First-principles data

When marcasite-type RuAs2 (Pnnm) is calculated with LDA, the volume is 16.6 Å³ per atom. As measured, it has a volume of 16.61 Å³/atom (diffraction).
We ran PW91 on In2NAs (P-4m2) and found that its volume is 21.9 Å³ per atom.
When B2NP (P-6m2) is calculated with PBE+D3(BJ), the volume is 13.1 Å³ per atom.
When tetragonal perovskite PTO is calculated with revPBE, the volume is 14.7 Å³ per atom. Measurements on PbTiO3 (P4mm) find a volume of 12.62 Å³/atom (298 K, diffraction).
We ran PBEsol on Si3GeO8 (C2) and found that its volume is 14.8 Å³ per atom.
When Bi1 Sb3 Se2 Te4 (Cm) ((001) plane strained biaxially by -0.8%) is calculated with PBEsol, the volume is 30.3 Å³ per atom.
We ran SevenNet-l3i5 (machine-learned potential) on Al1 Cu4 In3 O8 (C2/m) ((001) plane strained biaxially by +1.5%) and found that its volume is 13.4 Å³ per atom.
We ran PET-MAD-S 1.6 (machine-learned potential) on As1 Ga1 Sc2 Ta2 (F222) ((010) plane strained biaxially by -0.8%) and found that its volume is 17.7 Å³ per atom.